Within MACE-MPA-0 (machine-learned potential), Sn2GeSiO8 (P2/m) (+3% biaxial strain in the (001) plane) is found to have a strain energy of 18.20 meV atom⁻¹ and an avg. in-plane stress (+ = tension) of 8.948 GPa.
Within MACE-MPA-0 (machine-learned potential), anhydrite (CaSO4) (Cmcm, orthorhombic) is found to have a volume of 13.2 A^3/atom. In experiments on it, the volume is 12.73 Å³/atom (diffraction).
Within DFT-r2SCAN, CuGaW2O8 (copper gallium tungsten oxide) (P2, monoclinic) (-2.4% uniaxial strain along [001]) is found to have a calculated smallest direct gap of 0.772 eV.
ordered Ge0.25Si0.75 (R3m, rhombohedral) was studied in r2SCAN+rVV10 (remark: doubtful: it includes the strain energy of another functional's geometry), where its formation energy from the elements equals 0.01 eV per atom.
BeMg3O4 (P3m1) was studied in SevenNet-l3i5 (machine-learned potential), where its volume equals 11.0 A^3/atom.
Within DFT (LDA), ordered In0.5Ga0.5S (R3m, rhombohedral) is found to have a CBM effective mass of 0.13 m₀.
Within PET-OMat-S (machine-learned potential), Au3Cu3Sn2 (P-6m2) (+2% biaxial strain in the (0001) plane, other dimensions held) is found to have a strain energy of 6.842 meV atom⁻¹ and an avg. in-plane stress (+ = tension) of 2.965 GPa.
Within DFT (LDA), beta-BiI (C2/m) is found to have a CBM effective mass of 0.13 m₀. When BiI (C2/m) is measured, the electron mass is 0.15 m_e (2.6e+18 carriers per cm³, in the basal plane, Shubnikov-de Haas cyclotron mass).